First-principles data

Compound & Symmetry & System & Theory & Remark & Result & measured \\
\hline
orthorhombic Zn$_3$MgCa$_2$Sr$_2$ & Fmmm & - & WC & doubtful: it includes the strain energy of another functional's geometry & ΔE$_{mix}$ vs. I4/mmm Sr$_4$MgZn$_3$ and I4/mmm Ca$_4$MgZn$_3$ 8.589 meV atom⁻¹ & - \\
tetragonal InNbTa & I4mm & substitutional Pb impurity at the In site, sublattice concentration 1/9 & HSE06 & - & substitutional energy 0.3 eV & - \\
AgIr$_2$Mg$_3$ & - & (110) film, film thickness ~11 Å, plane indexed on the ordered lattice, Pd replacing the outermost Ag atoms & HSE06 & - & work function φ 4.3 eV & - \\
rhombohedral Al$_2$PAs & R3 & substitutional Si impurity at the P site (site 1 of 2), sublattice concentration 1/8 & r2SCAN+rVV10 & - & substitutional energy 2.2 eV & - \\
orthorhombic Cu$_2$CaO$_3$(100) slab & Pmmn & slab thickness = 8.1 Å & r²SCAN & - & ionization potential 4.3 eV & - \\
monoclinic ZnCd$_5$S$_4$Se$_2$ & Cm & neutral vacancy on the Cd sublattice (site 4 of 5), supercell of 24 atoms & r2SCAN+D4 & doubtful: the moment doesn't fit the electron count, so bands are partly filled on this k-mesh & net spin magnetisation per cell 1.344 μB; maximum site-projected spin moment 0.254 μB & - \\
RbSbF3Br & P-1 & Ge substituting for Sb, 1 in 6 & GGA-PBEsol & - & net spin magnetisation per cell 1 μB & - \\
Pt$_3$Ti & - & (100) film, approximately 8 Å thick, with Ni on the outermost Pt sites & HSE06 & doubtful: this k-mesh is coarse for a metal & work function φ 4.0 eV & - \\
tetragonal Ti$_6$CBi$_2$(101) slab & I4/mmm & slab thickness = 19.4 Å & GGA-PBEsol & - & work function φ 4.0 eV & - \\
Mg4Rh3Ni & R-3m & neutral Rh vacancy (8-fold site), 32-atom cell, from the pure elements & SevenNet-0 (machine-learned potential) & - & defect formation energy 1.1 eV & - \\
Ti2RhNiSb2 & R3m & P substituting for Sb (next to 3 Ni, 1 Rh and 6 Ti), 1 in 8 & HISS & doubtful: the cells may be in different spin or electronic states, so their differences needn't come from the stated change & average DOS within approximately ±0.4 eV of the Fermi level 0.026 states/eV per atom & - \\
MnSb2O6 & P-31m & - & r²SCAN & - & maximum site-projected spin moment 4.490 μB & MnSb2O6 (P321): ordered moment 4.12 μB (for Mn, 6 K, neutron powder diffraction) \\
tetragonal RhIrY$_2$ & P4/mmm & neutral Y antisite on the Ir site, supercell of 32 atoms & r2SCAN+SOC & - & average DOS within approximately ±0.4 eV of the Fermi level 0.447 states/eV per atom & - \\
tetragonal Sc$_4$YN$_5$(100) slab & I4/m & slab thickness = 3.6 Å & r²SCAN & - & mean nearest-neighbour distance 2.109 Å; extent of the slab's atomic coordinates along the surface normal 3.052 Å; minimum atomic pair distance r$_{min}$ 2.057 Å & - \\
orthorhombic HgCd$_2$Mg$_2$Te$_5$(100) slab & Imm2 & slab thickness = 9.2 Å & WC & - & EA 3.8 eV & - \\
trigonal PbGeTeO$_6$(11$\bar{2}$0) slab & P312 & slab thickness = 5.1 Å & r²SCAN & - & ionization potential 6.9 eV & - \\